Simulation summary

crystal	space group	method	V/N [Å3/atom]	observed
orthorhombic GeS	Pnma	MS2	21	volume = 20.48 Å³/atom (diffraction)
antifluorite lithium selenide	-	LDA	17	volume = 18.05 Å³/atom (diffraction)